DFT results

We ran BLYP on In5GaAlN7 [R3m] (-1.2% biaxial strain in the (0001) plane) (remark: doubtful: the gap is so narrow that the bands may be crossed or inverted) and found that its calculated smallest direct gap is 0.085 eV. When InGaSb2 [P3m1] (-3% biaxial strain in the (0001) plane, other dimensions held) is calculated with PW91, the ΔE vs. the undeformed cell is 21.84 meV atom⁻¹ and the average in-plane normal stress (+ tensile, − compressive) is -3.515 GPa. We ran revPBE+D3(BJ) on InP (indium phosphide) [R3̄m, no. 166] (at 12 GPa) and found that its hole effective mass (harmonic mean over directions) is 0.231 m0. When InP (F-43m) at ambient pressure is measured, the hole mass is 0.6 m_e (300 K). We ran LAK on SnGe [P6̄m2, no. 187] (+3% (112̄0) biaxial strain, out-of-plane dimension fixed) and found that its DOS near E_F (about ±0.2 eV) is 0.014 states/eV per atom. We ran GGA-PBEsol on Sn₂GeSi [P4̄m2, no. 115] (remark: doubtful) and found that its elastic modulus C44 is 37.44 GPa, its Voigt-Reuss-Hill Poisson ratio ν_VRH is 0.277, its empirically estimated Vickers hardness is 4.528 GPa, its aggregate compressional wave velocity V_P is 4.385 km s⁻¹, its polycrystalline transverse sound velocity is 2.434 km s⁻¹ and its θ_D from the mean sound velocity is 266.6 K. When TiMoCN [Pm, no. 6] is calculated with r²SCAN, the DOS near E_F (about ±0.4 eV) is 0.282 states/eV per atom. When Pb₈Se₇Te [C2/m, no. 12] ((100)-plane biaxial strain: +2%) is calculated with HSEsol, the calculated electronic band gap is 0.57 eV. We ran HSE06@PBE on orthorhombic zinc tin nitride [Pna2₁, no. 33] and found that its calculated electronic band gap is 1.33 eV. When GaSc₄N₅ [R3̄m, no. 166] (using the Sc₄InN₅ cell parameters) is calculated with r²SCAN, the calculated electronic band gap is 0.85 eV. When AlIn₄Sb₅ [Imm2, no. 44] (at 0.5 GPa) is calculated with GGA-PBEsol, the unit-cell parameter a is 4.557 Å, the cell length b is 22.71 Å, the c-axis lattice parameter is 6.403 Å, the volumetric mass density is 5.489 g cm⁻³, the average nearest-neighbor distance is 2.751 Å and the shortest In–neighbor distance in the first coordination shell is 2.801 Å. When Zr₂PbBaO₆ [Pmm2, no. 25] (-0.8% strain applied along the [001] axis) is calculated with MACE-MPA-0 (machine-learned potential), the ΔE vs. the undeformed cell is 0.500 meV atom⁻¹ and the uniaxial tensile stress (negative in compression) is -1.354 GPa. We ran GGA-PBEsol on Nb (niobium) (at 6 GPa) and found that its cell volume per atom is 16.9 Å³/atom. In the lab, Nb (Im-3m) at ambient pressure shows a volume of 17.98 Å³/atom (diffraction).